{"compound": "alacranite (As8S9)", "space_group": "#13", "system": "(11-1) face", "method": "r2SCAN+rVV10", "surface formation energy [J/m²]": 0.15}
{"compound": "FeNiPt2", "space_group": "P4/mmm", "method": "r2SCAN", "density [g cm⁻³]": 15.49, "decomposition energy (negative if stable) [meV per atom]": -25, "cohesive energy of the solid [eV per atom]": 5.47, "density of states at the Fermi energy [per eV per atom]": 0.54, "measured": "density = 15.39 g/cm³ (ferronickelplatinum)"}
{"compound": "Na5AgO4", "space_group": "#12", "method": "r2SCAN", "formation enthalpy [eV per atom]": -1.19}
{"compound": "Fe15Ir", "space_group": "#221", "method": "r2SCAN", "density [g cm⁻³]": 8.94, "decomposition energy (negative if stable) [meV per atom]": 0, "cohesive energy of the solid [eV per atom]": 4.87, "density of states at the Fermi energy [per eV per atom]": 0.73}
{"compound": "RbGd2CuTe4", "space_group": "Cmcm", "method": "r2SCAN", "largest atomic magnetic moment [μ_B]": 7.02, "spontaneous magnetization [T]": 0.00, "energetic preference for ferromagnetism over the lowest-lying alternative ordering [meV per magnetic atom]": -4}
{"compound": "CdP2", "space_group": "#98", "method": "r2SCAN+rVV10", "shear modulus [GPa]": 28.9, "modulus of elasticity [GPa]": 74}
{"compound": "beta-MgMoO4", "system": "no spin", "method": "r2SCAN+U+rVV10", "density [g cm⁻³]": 3.85}
{"compound": "La2CoSi", "space_group": "#160", "method": "r2SCAN", "atomic volume [A^3/atom]": 28.0}
{"compound": "LiSc2O3", "space_group": "#65", "method": "r2SCAN", "calculated bandgap [eV]": 0.00}
{"compound": "Ag6MnF12", "space_group": "#148", "method": "r2SCAN", "density [g cm⁻³]": 5.59, "decomposition energy (negative if stable) [meV per atom]": 7, "cohesive energy of the solid [eV per atom]": 3.26, "density of states at the Fermi energy [per eV per atom]": 0.40}
{"compound": "SiTe2(100)", "space_group": "#72", "method": "r2SCAN+rVV10", "surface formation energy [J/m²]": 0.16}
{"compound": "In4SnSe8", "space_group": "#160", "method": "HSE06", "calculated E_g^dir [eV]": 0.58, "calculated E_g (with SOC) [eV]": 0.40}
{"compound": "Ba2CaI6", "space_group": "#14", "method": "r2SCAN+rVV10", "density [g cm⁻³]": 4.74, "decomposition energy (negative if stable) [meV per atom]": 10, "cohesive energy of the solid [eV per atom]": 3.71}
{"compound": "MgMo2O4", "space_group": "#227", "method": "spin-polarised G₀W₀@HSE06 (with PBEsol+U's spin-orbit coupling added)", "conduction-band-edge exchange splitting ΔE_ex (G₀W₀/HSE06 + SOC) [eV]": 0.00, "E_g (HSE06+G0W0+SOC) [eV]": 3.12, "E(lowest empty d) − E_CBM (G₀W₀/HSE06 + SOC) [eV]": 0.00}
{"compound": "TaRu2", "space_group": "Pnma", "method": "r2SCAN", "shear modulus [GPa]": 120, "modulus of elasticity [GPa]": 314}
{"compound": "MgZn3Se4", "space_group": "#121", "method": "AFQMC on the volume (with the RPA's size correction)", "bulk modulus from auxiliary-field quantum Monte Carlo [GPa]": 61.4, "AFQMC equilibrium volume [A^3/atom]": 23.50, "auxiliary-field quantum Monte Carlo correction to the volume [%]": -0.4}
{"compound": "BaSc2(SeO3)4", "space_group": "P-1", "method": "r2SCAN+rVV10", "formation enthalpy [eV per atom]": -2.04}
{"compound": "CdAsP", "space_group": "#24", "method": "r2SCANh", "formation enthalpy [eV per atom]": -0.16}
{"compound": "MgCdSeS", "space_group": "#156", "method": "r2SCAN+rVV10", "formation enthalpy [eV per atom]": -1.15}
{"compound": "Y3Ag2", "space_group": "P4/mbm", "system": "no spin", "method": "r2SCAN", "atomic volume [A^3/atom]": 26.1}
{"compound": "Cd4Te2SeS", "space_group": "#121", "method": "r2SCAN", "atomic volume [A^3/atom]": 30.9}
{"compound": "CuCrO2", "space_group": "#194", "method": "r2SCAN+U+rVV10", "density [g cm⁻³]": 5.66, "decomposition energy (negative if stable) [meV per atom]": -58}
{"compound": "monoclinic Nb6C5", "method": "r2SCAN", "atomic volume [A^3/atom]": 12.2, "measured": "volume = 12.00 Å³/atom (diffraction)"}
{"compound": "KLi2(OH)3", "space_group": "Cmcm", "method": "the RPA on the volume (on r2SCAN's orbitals)", "equilibrium volume V_0 within the random phase approximation (RPA) [A^3/atom]": 9.85}
{"compound": "paracostibite (CoSbS)", "method": "r2SCAN+rVV10", "atomic volume [A^3/atom]": 16.6, "measured": "volume = 16.90 Å³/atom (diffraction)"}
{"compound": "Mn2Sn3O8", "space_group": "#186", "method": "r2SCAN+U", "spin-spiral energy gain over the lowest collinear state [meV per magnetic atom]": 0.0, "twist rate of the spin spiral [° per nm]": 0, "canting angle from collinear alignment of the spin spiral's closest spins that rotate relative to each other [deg]": 0.00, "relative reduction in the energy cost of a spin twist due to competing magnetic couplings [%]": 60}
{"compound": "Sr2(CN2)Cl2", "space_group": "C2/m", "method": "derived from diffusion Monte Carlo on cohesion (with LDA's fixed nodes) and from the RPA on formation and cohesion (on r2SCAN's orbitals)", "RPA underestimation of the cohesive energy [eV per atom]": 0.23}
{"compound": "FeCo4Ga", "space_group": "P3m1", "method": "r2SCAN", "formation enthalpy [eV per atom]": -0.14}
{"compound": "Mg3Cu3Ga8(001)", "space_group": "#71", "method": "r2SCAN", "WF [eV]": 4.00}
{"compound": "CaAl2Si2-type BaMg2As2", "method": "HSE06", "atomic volume [A^3/atom]": 27.0}
{"compound": "TeSe5", "space_group": "#5", "method": "diffusion Monte Carlo on cohesion (with LDA's fixed nodes, against r2SCAN+rVV10)", "DMC correction to the cohesive energy [eV per atom]": -0.23}
{"compound": "Y2RuGe2", "space_group": "#12", "method": "r2SCAN", "formation enthalpy [eV per atom]": -0.88}